DFT results

compound	symmetry	system	functional	remark	result	measured
rhombohedral Sb$_{2}$Te$_{3}$	R-3m, #166	-	HSE06 hybrid DFT	-	calculated E$_{g}$ 0.26 eV	band gap 0.28 eV
tetragonal Ba$_{3}$CaZr$_{4}$O$_{12}$	I4mm, #107	-	r²SCAN+rVV10	-	shear modulus 91 GPa; E 227 GPa	-
rhombohedral Tb$_{7}$CoI$_{12}$	R-3, #148	-	HSE06 hybrid DFT	4f levels left out	calculated minimum vertical gap between the valence and conduction bands 0.65 eV; calculated SOC-corrected band gap 0.60 eV	-
rhombohedral CaPt$_{5}$As	R-3, #148	-	r2SCAN meta-GGA	-	ρ$_{calc}$ 14.90 g/cm3; energy relative to competing phases 24 meV/atom; cohesive energy E$_{c}$ 5.35 eV/atom; density of states at the Fermi energy 0.55 per eV per atom	-
rhombohedral CaCu$_{2}$Al	R-3m, #166	-	r2SCAN meta-GGA	-	bulk modulus 79 GPa	-
orthorhombic Mg$_{4}$Te$_{3}$S	Pmm2, #25	sodium interstitial	r²SCAN+rVV10	-	partial atomic volume of a single added Na atom 12.1 Å3; M$_{tot}$(host cell + one Na atom) − M$_{tot}$(host cell) 0.00 Bohr magnetons	-
tetragonal GdMn$_{2}$Ge$_{2}$(103) surface	I4/mmm, #139	-	RPBE	-	N adsorption energy (RPBE) 0.11 eV	-
Rb2Ga2B2P4O16(OH)2	P1	-	r2SCAN meta-GGA	-	ρ$_{calc}$ 3.58 g/cm3; energy relative to competing phases 11 meV/atom; cohesive energy E$_{c}$ 5.28 eV/atom	-
orthorhombic Ti$_{3}$W$_{2}$O$_{12}$	Pbcn, #60	-	HSE06, of the electrons alone, at long wavelengths	-	n 2.023; birefringence 0.057	-
tetragonal AgZnInTe$_{3}$(107) surface	I-42d, #122	-	r²SCAN+rVV10	perhaps lowered by a distortion	surface energy 0.46 J m⁻²	-
hexagonal Pt$_{2}$InBi	P-6m2, #187	-	r2SCAN meta-GGA	-	calculated E$_{g}$ 0.00 eV	-
γ-Ti$_{3}$O$_{5}$(10-1) surface	C2/c, #15	-	r²SCAN+rVV10	-	electron work function 4.21 eV	-